Within revTPSS, tetragonal CsAuBr3 perovskite (space group I4/mmm) (-2.4% (001) biaxial strain, out-of-plane dimension fixed) is found to have a hole conductivity effective mass (directional harmonic mean) of 0.131 m_e, an energy relative to the unstrained structure of 5.713 meV atom⁻¹ and an average in-plane stress (tensile positive) of -1.169 GPa.

the silver copper antimonide Ag8CuSb3 (space group P3m1) was studied in HISS, where its mean atomic volume equals 20.0 Å3/atom.

Within DFT-PBEsol, the calcium bismuth niobium oxide CaBi2NbO6 (space group R3) is found to have a mean density of states in a window of roughly ±0.2 eV centred on EF of 0.218 states/eV per atom.

Within DFT-r2SCAN, Sr2La2CuAgO8 (space group Amm2) is found to have a mean atomic volume of 13.9 Å3/atom.

Within DFT-PBEsol, the Mn-Fe-Al compound Mn2Fe3Al4 (space group P-3m1) (at 4 GPa) is found to have a mean atomic volume of 11.6 Å3/atom.

Within DFT-r2SCAN, the Ti-Ag-Pd-Zn compound Ti8AgPdZn2 (space group I4/mmm) (+1% uniaxial strain parallel to [001]) is found to have a cell parameter a of 4.215 Å, a lattice constant c of 22.04 Å, a density of 6.175 g cm⁻³, a mean NN distance of 2.779 Å, a shortest Ag–X distance (X in the first shell) of 2.834 Å and a longest center-to-vertex distance in the Ag coordination polyhedron of 2.980 Å.

Within r2SCAN+D4, C2H8N2 (space group P2_1/c) (at 1 GPa) is found to have a mean atomic volume of 6.4 Å3/atom. Measurements on C2H8N2 (P21/c) at ambient pressure find a volume of 7.04 Å³/atom (296 K, diffraction).

InSbS2 (space group R3m) ((0001)-plane biaxial strain: +1.5%) was studied in DFT-HSE06, where its CBM effective mass equals 0.67 m_e.

rubidium(I) oxide (space group I4_1/amd) was studied in SevenNet-l3i5 (machine-learned potential), where its ΔHf equals -0.77 eV atom⁻¹. In the lab, Rb2O (Fm-3m) shows a formation enthalpy of -339 kJ/mol (298 K).

the Zr-Pt-Ga-Bi compound Zr2Pt2GaBi (space group I-42d) ((110)-plane biaxial strain: +2%) was studied in DFT-PBEsol, where its mean atomic volume equals 21.4 Å3/atom.

Within DFT-r2SCAN, Ca2CuO3 (space group Immm) is found to have a mean atomic volume of 12.4 Å3/atom. Experiment gives it a volume of 12.56 Å³/atom (diffraction).

C17Fe5NiO16 (space group P-1) was studied in HISS, where its calculated VBM–CBM gap equals 2.74 eV.

the Ti-Nb-Mo compound TiNbMo6 (space group P4/mmm) was studied in LAK, where its mean density of states in a window of roughly ±0.2 eV centred on EF equals 0.567 states/eV per atom.

the Nb-Au compound Nb3Au (space group P4/nmm) was studied in HSE12, where its mean atomic volume equals 17.7 Å3/atom. In the lab, Nb3Au (Pm-3n) shows a volume of 17.56 Å³/atom (diffraction).

Pt2Ni (space group P-3m1) was studied in RPA@PBEsol (remark: doubtful: it includes the strain energy of another functional's geometry), where its ΔHf equals -0.10 eV atom⁻¹.

Within DFT (LDA), the scandium tantalum sulfide ScTaS4 (space group P2/m) (remark: without LO-TO splitting) is found to have a highest phonon wavenumber at q = 0 (without LO–TO splitting) of 365 cm-1.

Within r2SCAN+rVV10, SnPt2S4Se2 (space group P3m1) is found to have a median energy of optical excitations of 3.040 eV.

CaSiS3 (space group Pm-3m) was studied in DFT-PBEsol, where its incompressibility equals 79 GPa.

Within DD-r2SCANH, C2H8FN4O4P (space group Cc) (-1.6% uniaxial strain along [001]) is found to have a calculated minimum direct band gap of 9.313 eV.

Within GW (G₀W₀@PBE), rutile GeO2 (space group P42/mnm) is found to have a calculated VBM–CBM gap of 3.63 eV. In experiments on GeO2 (P42/mnm), the band gap is 4.68 eV (rutile, 10 K, optical absorption).

Within DFT-PBEsol, manganese monoselenide (space group P6_3/mmc) (uudd state) is found to have a magnetic moment of 0.00 μ_B/atom.

the hafnium vanadium tungsten oxide HfV2WO10 (space group P4) (at 10 GPa) was studied in PET-OMAD-S+D3(BJ) (machine-learned potential), where its mean atomic volume equals 11.1 Å3/atom.

the Zr-Ga-Al compound ZrGaAl2 (space group P4/mmm) was studied in DFT-HSE06 (remark: without LO-TO splitting), where its highest phonon wavenumber at q = 0 (without LO–TO splitting) equals 317 cm-1.

the cesium thallium bromide Cs2TlBr3 (space group Immm) was studied in vdW-DF2 (remark: without LO-TO splitting), where its highest phonon wavenumber at q = 0 (without LO–TO splitting) equals 97 cm-1.